{"formula": "Li2Fe2Ru2O9", "sg": "Pbcn", "xc": "DFT (r2SCAN)", "net moment [μB per atom]": 0.0}
{"formula": "CO(101) slab", "sg": "Pnma", "xc": "r²SCAN+rVV10", "surface energy [J/m²]": 0.1}
{"formula": "YCrS3", "sg": "R3c", "xc": "DFT (r2SCAN)", "volume [Å³ per atom]": 21}
{"formula": "BaB6(100) slab", "sg": "Pm-3m", "xc": "DFT (r2SCAN)", "work function [eV]": 2.4, "expt.": "work function = 3.4 eV ((100) face, 300 K, field-emission retarding potential)"}
{"formula": "Nb4O5", "sg": "Cmmm", "xc": "DFT (r2SCAN)", "volume [Å³ per atom]": 12, "expt.": "Nb4O5 (P42/nmc): volume = 11.83 Å³/atom (diffraction)"}
{"formula": "Ta2FeAl3", "sg": "P63/mmc", "xc": "r²SCAN with spin-orbit coupling, self-consistent", "self-consistent anisotropy constant K in r2SCAN [MJ/m³]": -2.32, "self-consistent anisotropy energy per magnetic atom in r2SCAN [meV]": -1.285}
{"formula": "Mg2MoSe3", "sg": "P1", "xc": "r²SCAN+rVV10", "energy of formation [eV per atom]": -0.9}
{"formula": "K14LaTcSi4O20", "sg": "I-4", "xc": "DFT (r2SCAN)", "density [g/cm³]": 2.97, "energy above competing phases [meV/atom]": 61, "cohesive energy [eV/atom]": 4.73}
{"formula": "TiRuO4", "sg": "I41/a", "xc": "DFT (r2SCAN)", "net moment [μB per atom]": 0.0}
{"formula": "Ni2Pd3", "sg": "C2/m", "xc": "PBEsol+DMFT at 600 K with a fixed double counting, paramagnetic", "paramagnet's gap by DMFT [eV]": 0.0, "mass enhancement by DMFT": 2.09, "electronic heat capacity coefficient γ by DMFT, per formula unit [mJ/(mol K²)]": 67.7, "largest instantaneous local moment along one axis by DMFT [μB]": 1.07, "paramagnet's largest lasting local moment along one axis by DMFT [μB]": 0.64}
{"formula": "PdTe15O31", "sg": "P1", "xc": "HSE06+D3", "volume [Å³ per atom]": 14}
{"formula": "Mg3ZnO4", "sg": "P-6m2", "xc": "DFT (r2SCAN)", "volume [Å³ per atom]": 11}
{"formula": "Tl6IrO12(10-11) slab", "sg": "R-3", "xc": "DFT (r2SCAN)", "surface energy [J/m²]": 0.7}
{"formula": "Ba2GaO3", "sg": "P1", "xc": "DFT (r2SCAN)", "remark": "the magnetic order is undecided", "net moment [μB per atom]": 0.1}
{"formula": "Sc4Ti2O3N3", "sg": "P-3m1", "xc": "DFT (r2SCAN)", "energy of formation [eV per atom]": -2.6}
{"formula": "AuSbF2", "sg": "C2", "xc": "r²SCAN+rVV10", "energy of formation [eV per atom]": -1.6}